crystal & symmetry & case & method & result & experiment \\
\hline
B1 RbI & - & - & B3LYP & theoretical direct band gap 5.01 eV & band gap 6.1 eV (rocksalt) \\
monoclinic CsSbS$_2$ & P2$_1$/c & - & HSE06 & length of lattice vector a 8.003 Å; b 10.019 Å; unit-cell parameter c 7.074 Å; lattice parameter β 101.06 degrees & a = 7.715, c = 7.059 Å (structure determination, on the paper's own axes) \\
rock-salt LiCl & Fm-3m & - & PBE0 & ΔE$_f$ -1.96 eV/atom & formation enthalpy -405.7 kJ/mol (298 K) \\
monoclinic MgSrF$_4$ & P2$_1$ & - & revPBE+D3 & theoretical VBM–CBM gap 6.98 eV & - \\
Ni2P & P-62m & - & PBEsol & ΔE$_f$ -0.56 eV/atom & formation enthalpy -44 kcal/mol, or -0.636 eV/atom (298 K) \\
wurtzite CdSe & P6$_3$mc & - & r²SCAN & B$_0$ 52 GPa & bulk modulus 53.2 GPa (ultrasonics) \\
Fe3Si & Fm-3m & - & PBE & length of lattice vector a 5.602 Å & a = 5.662 Å (diffraction) \\
monoclinic Pb$_2$O$_3$ & P2$_1$/c & - & PBE+D3 & length of lattice vector a 7.622 Å; b 5.709 Å; unit-cell parameter c 7.867 Å; lattice parameter β 112.87 degrees & - \\
Mg2Si & Fm-3m & - & r2SCAN, at 300 K with vibrations & V/N 21.5 Å3/atom & volume 21.22 Å³/atom (diffraction) \\
demicheleite-(Br) (BiSBr) & Pnma & on the r2SCAN+rVV10 structure & r2SCANh & theoretical VBM–CBM gap 2.79 eV & band gap 1.95 eV (experimental value quoted from Springer Materials) \\
chalcopyrite CuGaSe2 & I-42d & - & r²SCAN & V/N 21.8 Å3/atom & volume 21.76 Å³/atom (293 K, diffraction) \\
type-II clathrate Na$_3$Si$_{17}$ & - & - & r2SCAN+rVV10 & length of lattice vector a 14.692 Å & a = 14.717 Å (single crystal, X-ray diffraction from) \\
cubic Ti$_4$CdCu$_3$O$_{12}$ & Im$\bar{3}$ & - & B3LYP & V/N 10.3 Å3/atom & volume 10.09 Å³/atom (diffraction) \\
tetragonal InTlSe$_2$ & - & - & HSE06 & length of lattice vector a 8.209 Å; unit-cell parameter c 6.913 Å & a = 8.075, c = 6.847 Å (diffraction) \\
α-FeP$_4$ & - & - & vdW-DF-cx & theoretical direct band gap 0.94 eV & band gap 0.32 eV (monoclinic, 300 K, thermal gap, twice the resistivity activation energy, resistivity vs temperature) \\
delafossite FeCuO$_2$ & R$\bar{3}$m & - & revPBE+D3 & V/N 11.4 Å3/atom & volume 11.41 Å³/atom (diffraction) \\